DFT results

With HSE06, we obtain for La2AgMg in Amm2 a mean atomic volume of 30 A^3/atom.

Calculations on rock-salt SnP in Fm-3m with SG4 (remark: without LO-TO splitting) yield a highest phonon wavenumber at q = 0 (without LO–TO splitting) of 150 cm-1.

With PET-OMat-S (machine-learned potential), we obtain for La2MnSn in R3m (remark: not the ground state; without LO-TO splitting) a highest phonon wavenumber at q = 0 (without LO–TO splitting) of 188 cm-1.

Calculations on SnGeSi4 in P3m1 with PET-OMat-S (machine-learned potential) (remark: without LO-TO splitting) yield a highest phonon wavenumber at q = 0 (without LO–TO splitting) of 460 cm-1.

Calculations on Mg4SeTe3 in R3m (on the lattice of Mg4STe3) with r2SCAN yield a mean NN distance of 2.682 Å and an average Se-site bond length (4 nearest neighbors) of 2.621 Å.

With PBEsol, we obtain for dicalcium cuprate (Ca2CuO3) in Immm ((100) plane strained biaxially by +1%) a mean atomic volume of 12 A^3/atom. When unstrained Ca2CuO3 (Immm) is measured, the volume is 12.56 Å³/atom (diffraction).

Calculations on double perovskite Cs2InBiCl6 with SevenNet-0+D3(BJ) (machine-learned potential) (remark: without LO-TO splitting) yield a highest phonon wavenumber at q = 0 (without LO–TO splitting) of 252 cm-1.

With r2SCAN+D3(BJ)-ATM, we obtain for LiNbO3-type zinc tin trioxide in R3c (+2.25% uniaxial deformation along [0001]) a mean atomic volume of 11 A^3/atom.

Calculations on Rb2ZrClI3Br2 in Cm (+3% [001] uniaxial strain, lateral dimensions fixed) with vdW-DF3-opt2 yield a ΔE vs. the undeformed cell of 2.375 meV atom⁻¹ and a tension-positive uniaxial stress of 0.667 GPa.

With LDA, we obtain for AuAg4 in I4/m a formation energy from the elements of 0.0 eV atom⁻¹.

Calculations on MgCdZn2TeSe3 in Cm (+2.25% shear deformation between [010] and [001]) with HSE06 yield a computed band gap of 2.2 eV.

Calculations on Li4AgCl5 in R3m with PBEsol yield a computed direct band gap of 2.655 eV.

With PBEsol, we obtain for In2Ga2AsSbP2 in Pm (at 0.5 GPa) (remark: without LO-TO splitting) a highest phonon wavenumber at q = 0 (without LO–TO splitting) of 357 cm-1.

With rVV10, we obtain for Hf2PtSe4Te2 in Cm a mean atomic volume of 26 A^3/atom.

Calculations on PbSc2GeO6 in R3 with r2SCAN yield a harmonic mean of the directional hole effective masses of 2.590 mₑ.

With r2SCAN, we obtain for K3HF2 in Immm (remark: without LO-TO splitting) a highest phonon wavenumber at q = 0 (without LO–TO splitting) of 691 cm-1.